Calculated properties

| crystal | symmetry | case | method | remark | result | observed |
|---|---|---|---|---|---|---|
| GeSi2C2 | R3m | - | GFN1-xTB (tight binding) | doubtful: it relaxed to a cell whose proportions differ from the given one's by over 8%; without LO-TO splitting | top optical phonon 1171 cm⁻¹ | - |
| PdNi | Pmmn | spin-restricted | DFT (PBE) | - | lattice constant a 2.713 Å; lattice constant b 3.534 Å; lattice constant c 5.520 Å; density 10.36 g/cm³; mean distance to the nearest neighbour 2.559 Å | - |
| TiVP4O14 | P1 | +1% biaxial strain parallel to (001) | DFT (PBE) | - | net moment 0.1 μB per atom | - |
| W3TaSe4Te4 | Pmm2 | - | PBE+D3(BJ) | - | density 9.614 g/cm³; mean distance to the nearest neighbour 2.603 Å; lattice constant a 3.425 Å; lattice constant b 13.23 Å; lattice constant c 5.942 Å; mean distance from the Ta site to its 6 nearest neighbours 2.643 Å | - |
| SrAl2Ge2 | P-3m1 | - | RPBE | - | volume 24 Å³ per atom | - |
| ordered Ge0.5Si0.5O2 | P321 | +2% biaxial strain parallel to (0001) | rigid-ion Morse (force field) | - | energy relative to the unstrained cell 6.019 meV/atom; mean in-plane stress, positive in tension 2.520 GPa | - |
| Ga4Sb3P | P-43m | - | r2SCAN meta-GGA | - | theoretical band gap 0.2 eV | - |
| CuGaSSe | Cc | +1.2% biaxial strain parallel to (100) | AM05+U | - | hole mass (harmonic mean over directions) 0.312 m_e; energy relative to the unstrained cell 2.453 meV/atom; mean in-plane stress, positive in tension 1.662 GPa | - |
| ordered Ge0.5Si2.5N4 | I-4 | +3% biaxial strain parallel to (100) | r2SCAN+D3(BJ)-ATM | - | theoretical band gap 4.0 eV | - |
| ordered Sn0.5Si0.5O2 | F-43m | - | rSCAN | doubtful | hole mass (harmonic mean over directions) 2.529 m_e | - |
| rhodochrosite (MnCO3) | R-3c | - | r2SCAN meta-GGA | - | volume 10 Å³ per atom | volume = 10.29 Å³/atom (295 K, diffraction) |
| NaCsGeBr6 | F-43m | - | r2SCAN meta-GGA | - | theoretical smallest direct gap 0.625 eV | - |
| hcp Co | P63/mmc | +1.6% biaxial strain in the (0001) plane | AM05 | doubtful | energy relative to the unstrained cell 8.419 meV/atom | - |
| Pd2InBi | Pmn21 | - | DFT (PBE) | - | theoretical band gap 0.0 eV | - |
| FeSi-type RuSi | P213 | - | PET-OMAD-S (machine-learned potential) | - | bulk modulus 203 GPa | - |
| ZrO2 | P42/nmc | -2.4% uniaxial strain along [001] | PBE+SOC | - | theoretical smallest direct gap 3.857 eV | ZrO2 (tetragonal, P42/nmc): smallest direct gap = 5.87 eV (film, nanostructure, 5 nm layers in Al2O3 nanolaminate, Al2O3 absorption subtracted, optical transmission and reflection) |
| ordered Hf0.6Zr0.4N | Immm | - | rev-vdW-DF2 | - | density of states within about 0.2 eV of the Fermi level 0.290 states/eV per atom | - |
| ScGe2InTe5 | P3m1 | - | rev-vdW-DF2 | - | lattice constant a 4.136 Å; lattice constant c 17.71 Å; density 5.968 g/cm³; mean distance to the nearest neighbour 2.872 Å; shortest distance from Ge to its first shell of neighbours 2.812 Å; longest distance from Ge to its first shell of neighbours 2.816 Å | - |
| Ga2AlAs2P | I-4m2 | - | PBE+D3 | - | energy of formation -0.4 eV per atom | - |
| Na9Sn4 | Cmcm | - | r2SCAN meta-GGA | - | longest distance from Na to its first shell of neighbours 4.056 Å | - |
| Y4HfZrSi2O14 | Cm | - | HSEsol | - | theoretical smallest direct gap 6.329 eV | - |
| Sr2MnWO6 | Fm-3m | fixed Sr2CuWO6 cell | AM05 | - | net moment 0.4 μB per atom | - |
| BiSbSe2Te | - | two-dimensional (2D) nanosheet, in-plane ε_xx = ε_yy = +1% | r2SCAN meta-GGA | - | ionization potential 5.9 eV | - |
| V2O5 | P-1 | - | DFT (PBEsol) | - | lattice constant a 4.276 Å; lattice constant b 6.544 Å; lattice constant c 6.687 Å; density 3.340 g/cm³; mean distance to the nearest neighbour 1.668 Å | V2O5 (rhombic, Pmmn): density = 3.357 g/cm³ (291 K) |